DFT results

BaZr(BO3)2 (space group R-3) was studied in r2SCAN meta-GGA, where its calculated E_g^dir equals 4.87 eV.
Within r2SCAN+rVV10, Zr2TiSe2S4 (space group P-3m1) is found to have a crystallographic density D_x of 4.21 g cm⁻³, an energy relative to competing phases of 7 meV atom⁻¹ and a cohesive energy (E_coh) of 5.47 eV atom⁻¹.
Within DFT (PBE), Heusler ErPd2Sn is found to have an atomic volume of 19 A^3/atom. As measured, ErPd2Sn (Fm-3m) has a volume of 18.67 Å³/atom (diffraction).
Within r2SCAN meta-GGA, AuGaO2 (space group P6_3/mmc) is found to have a magnetic moment per atom of 0.0 Bohr magnetons per atom.
Within r2SCAN meta-GGA, MgMo3S4 (space group P-1) is found to have a B_0 of 93 GPa.
Within DFT (PBE), Na3Gd3Se2S4 (space group P-3m1) is found to have a maximum local magnetic moment of 6.89 μB, a J_s of 0.00 T and a magnetic energy difference ΔE = E_other − E_FM (lowest-energy other order) of -5 meV per magnetic atom.
Within r2SCAN+rVV10, Bi3O3SF (space group P4/nmm) is found to have a crystallographic density D_x of 9.26 g cm⁻³, an energy relative to competing phases of 4 meV atom⁻¹ and a cohesive energy (E_coh) of 3.96 eV atom⁻¹.
NaAgAl2S4 (space group I-4) was studied in r2SCAN meta-GGA, where its calculated band gap equals 2.9 eV.
Within r2SCAN meta-GGA, Be3Sc2S6 (space group P2/m) is found to have a formation energy from the elements of -1.5 eV atom⁻¹.
NaCuSe (space group P4/nmm) was studied in DFT (PBE), where its atomic volume equals 19 A^3/atom. Experiment gives it a volume of 19.11 Å³/atom (diffraction).
Within r2SCAN meta-GGA, Cs2Np2O7 (space group C2/m) is found to have a maximum local magnetic moment of 0.85 μB, a J_s of 0.00 T and a magnetic energy difference ΔE = E_other − E_FM (lowest-energy other order) of -7 meV per magnetic atom.
K2Mg2Si2O7 (space group P-31m) was studied in r2SCAN meta-GGA, where its atomic volume equals 11 A^3/atom.